According to r²SCAN, trigonal C1 Hf3 N2 (#164) (species: O2) has an energy released on O2 uptake of 9.27 eV per molecule and a first-step O2 uptake by mass of 1.4 %.
According to evGW0 from r2SCAN, tetragonal potassium indium oxide KInO2 (#122) has an E_g^dir (evGW₀) of 4.05 eV.
According to r²SCAN, hexagonal lithium nickel germanide Li2NiGe3 (#194) has a solar absorptance of a flat surface of 35 %, a LSPR quality factor −ε′/ε″ (λ = 250 nm) of 0.51, an optical reflectivity at a wavelength of 250 nm of 54 %, a luminous transmittance in daylight (10 nm film) of 19 %, a polarization-dependent reflectance difference (250 nm) of 9 points and an E_p,mid/E_p,max of the three principal plasma energies of 1.
According to r2SCAN+rVV10, orthorhombic mercury iodide Hg3I (#65) has a magnetic moment of 0.00 μ_B/atom.
At the r2SCAN+rVV10 level, rhombohedral Al1 Se3 Si1 (#148) shows a m*_DOS,e of 0.20 m0, an electron effective mass in the lightest direction of 0.16 m0, a maximum directional electron effective mass of 0.38 m0, a splitting between the lowest and next conduction bands at the conduction band minimum of 1.00 eV, a DOS effective mass m_d* for holes of 2.84 m0 and an effective hole mass m_h* along the direction of smallest mass of 0.84 m0.
According to r²SCAN, cubic Hf-Ru-Be compound HfRu2Be (#225) has a V/N of 14.0 A^3/atom.
At the an independent-particle absorption spectrum (r2SCAN, shifted to HSE06's gap) level, monoclinic As1 Se2 Tl1 (#8) (gap: HSE06, wavelength: 589, thickness: 500) shows a calculated offset of the absorption edge above E_g of 0.13 eV, a polarization anisotropy of the absorption onset of 0.30 eV, an optical absorption coefficient α at 589 nm of 32.71 per μm and a photovoltaic efficiency limit for an absorber thickness of 500 nm of 12.8 %.
According to r2SCAN+rVV10, ErOCl (R-3m) has a V/N of 18.5 A^3/atom.
At the r²SCAN level, monoclinic iron arsenic sulfide (#14) shows a V/N of 14.2 A^3/atom. When it is measured, the volume is 14.62 Å³/atom (diffraction).
According to HSE06, orthorhombic lanthanum bismuth sulfide LaBi3S6 (#31) has a calculated lowest direct bandgap of 2.11 eV.
According to HSE06, half-Heusler lithium zinc antimonide has a calculated band-gap energy of 1.17 eV.
At the r²SCAN level, rhombohedral antimony(III) oxide (#155) shows an enthalpy of formation of -1.31 eV per atom. As measured, Sb2O3 (phase not stated) has a formation enthalpy of -708.8 kJ/mol (298 K).